[DFT-PBEsol] ordered Cd0.5Hg0.5Se [P3m1, trigonal], ε_biax = -3% in the (11-20) plane: lowest optical phonon frequency at Γ (imaginary shown as negative) = 21.66 1/cm
[PET-MAD-S 1.6 (machine-learned potential)] P2 Pb1 Sn1 [P-6m2, hexagonal] (remark: without LO-TO splitting): maximum zone-center phonon frequency (no LO-TO splitting) = 258 1/cm
[DFT (LDA)] Mo1 Te8 Zr1 [P422, tetragonal]: density of states within about 0.2 eV of the Fermi energy = 0.321 states/eV per atom
[HSE06@PBE] SnWO5 [Cc]: theoretical smallest valence-to-conduction band gap at the same k-point = 3.518 eV
[DFT-PBE] As1 Bi1 Se2 Te1, two-dimensional crystal, isotropic in-plane strain of -2%: avg. NN distance r_NN = 2.801 angstrom, vertical distance between the top and bottom atoms = 7.197 angstrom, minimum first-shell coordination distance d_min of Te = 2.971 angstrom, maximum first-shell bond length around tellurium = 3.253 angstrom
[PET-OMAD-S (machine-learned potential)] Cu1 In2 Li1 S4 [I-4, tetragonal]: bulk modulus B = 54 GPa
[rSCAN] Mo1 Se6 Te2 W3 [Pmm2, orthorhombic] (remark: doubtful: it includes the strain energy of another functional's geometry): formation energy = -0.49 eV/atom
[PBE+D3(BJ)] InGaPSb [R3m], -2.4% uniaxial strain along [0001]: density of states within about 0.2 eV of the Fermi energy = 0.140 states/eV per atom, strain-induced change in total energy = 4.287 meV atom⁻¹, stress along the uniaxial loading direction (positive for tension) = -2.172 GPa
[MACE-MPA-0 (machine-learned potential)] ScAgO3 [Pm-3m]: bulk modulus B = 140 GPa
[DFT-PBEsol] Co1 F4 Mg1 [Cmmm, orthorhombic]: lattice parameter a = 6.567 angstrom, lattice constant b = 6.594 angstrom, unit cell dimension c = 3.126 angstrom, D_calc = 3.907 g/cm³, avg. NN distance r_NN = 1.998 angstrom
[B3LYP] Ge3 Pb1 Se4 [Pm, monoclinic], ε_biax = +3% in the (001) plane, all other strains zero: theoretical band-gap energy = 1.98 eV
[DFT (LDA)] O8 Ta1 Ti1 V2 [Pm, monoclinic] (remark: doubtful: it includes the strain energy of another functional's geometry): formation energy = -2.98 eV/atom
[DFT (r2SCAN)] YIr2Si2 [I4/mmm]: cell volume per atom = 16.4 Å³/atom; vs experiment: YIr2Si2 (P4/nmm): volume = 16.12 Å³/atom (293 K, diffraction)
[DFT (LDA)] ordered K0.5Na1.5Ga3 [I4mm, tetragonal], ε_biax = +1.5% in the (001) plane: cell volume per atom = 23.4 Å³/atom
[DFT-PBE] As4 Ge3 [Fd-3m, cubic] (remark: without LO-TO splitting): maximum zone-center phonon frequency (no LO-TO splitting) = 204 1/cm
[DFT (LDA)] wurtzite-derived ZnSiN2, -2% uniaxial deformation along [001]: theoretical band-gap energy = 3.70 eV